Simulation summary

With PBEsol, we obtain for InNi3 (Pmmm, no. 47) (fixed PdNi3 cell) a density of electronic states g(E) within roughly 0.2 eV on either side of the Fermi level of 0.948 states/eV per atom and a ⟨vF⟩ of 2.723 10⁵ m/s.
With MACE-MPA-0 (machine-learned potential), we obtain for AgBiS2 (R-3m, no. 166) a lowest zone-centre optic mode frequency (negative when imaginary) of 52.87 1/cm.
Calculations on SnHfO4 (I41md) with HSE06@PBE yield a calculated energy gap of 3.76 eV.
With PBEsol, we obtain for CaMg2As2 (P-3m1, no. 164) (-0.8% equibiaxial strain in (0001)) a static k value of 15.5.
Calculations on Li3In2 (R-3m, no. 166) with PBE yield a density of electronic states g(E) within roughly 0.2 eV on either side of the Fermi level of 0.217 states/eV per atom, a Drude plasma energy ħω_p averaged over directions of 5.332 eV, an intraband plasma energy for polarisation parallel to the basal plane of 5.701 eV, a Drude ħω_p (c-axis component) of 4.504 eV, a product of resistivity and electron mean free path, averaged over directions of 17.07 10⁻¹⁶ Ω m² and a ρλ perpendicular to the c-axis of 15.06 10⁻¹⁶ Ω m².
Calculations on a sheet of HfPtSe2Te2 (+0.75% biaxial strain in its plane) with PBEsol (remark: doubtful) yield an EA of 4.64 eV.
With AM05, we obtain for a sheet of SnCdSSe (remark: doubtful) an EA of 3.60 eV.
Calculations on 8H-SiC (P63mc, no. 186) (+1% equibiaxial strain in (0001)) with BLYP yield an average volume per atom of 11.0 A^3/atom. As measured, unstrained SiC (8-layer polytype, P63mc) has a volume of 10.34 Å³/atom (diffraction).
With PBE, we obtain for ordered In0.5Al0.5Sb (Cm, no. 8) (fixed InGaSb2 cell) a density of electronic states g(E) within roughly 0.2 eV on either side of the Fermi level of 0.441 states/eV per atom.
With r²SCAN+rVV10, we obtain for ZrMo3N4 (P-6m2, no. 187) (P3m1-type order, 6% pairs of dissimilar atoms) a density of electronic states g(E) within roughly 0.4 eV on either side of the Fermi level of 0.414 states/eV per atom and a ΔE vs. P-3m1 order of 20.15 meV atom⁻¹.
Calculations on SnGe3 (I-42d) with GFN1-xTB (tight binding) yield an average volume per atom of 26.0 A^3/atom.
With PET-OMat-S (machine-learned potential), we obtain for IrCo2Ni (P3m1) an incompressibility of 218 GPa.
With LDA, we obtain for Pb2ZrTiO6 (R3m) a calculated minimum direct band gap of 2.627 eV.
With r2SCAN, we obtain for In2AlSb3 (I-4m2, no. 119) a calculated energy gap of 0.61 eV.
With r2SCAN, we obtain for MgZn3SSe3 (Pm, no. 6) (+1% equibiaxial strain in (001)) an electron band mass of 0.16 mₑ.
With PBEsol, we obtain for NiPt (R-3m, no. 166) (ferromagnetic (11-20) planes stacked antiferromagnetically) an average volume per atom of 13.0 A^3/atom.
Calculations on Ru2GeSi (P21) (at 1.5 GPa) with PBEsol yield a length of lattice vector a of 4.745 angstrom, a lattice constant b of 4.752 angstrom, a lattice parameter c of 4.759 angstrom, a ρ of 9.376 g/cm³, an avg. NN distance rNN of 2.409 angstrom and a minimum first-shell distance around Si of 2.392 angstrom.
With PBEsol, we obtain for Co2OS (R-3m, no. 166) (ferromagnetic (0001) planes stacked antiferromagnetically) (remark: doubtful) a density of electronic states g(E) within roughly 0.4 eV on either side of the Fermi level of 1.218 states/eV per atom.
With PBE, we obtain for Fe3CoPdAu (Amm2) an average volume per atom of 13.4 A^3/atom.
Calculations on CdHgSTe (P3m1, no. 156) (+0.8% equibiaxial strain in (0001)) with PBE yield an average volume per atom of 32.1 A^3/atom.
With GW (G0W0@PBEsol), we obtain for ordered Hf0.25Zr0.75O2 (I-42m, no. 121) a calculated minimum direct band gap of 5.803 eV.
Calculations on YScInN3 (P-3m1, no. 164) (P-3m1-type order, 33% pairs of dissimilar atoms) with PET-OMAD-S (machine-learned potential) yield an incompressibility of 175 GPa.
Calculations on Nb4VN5 (I4/mmm, no. 139) with optB86b-vdW yield a net magnetization of 0.10 μB per atom.
With GLLB-SC, we obtain for SnO2 (P3121, no. 152) a calculated energy gap of 4.27 eV. In experiments on SnO2 (rutile, P42/mnm), the band gap is 3.8 eV (powder, UV-vis-NIR diffuse reflectance).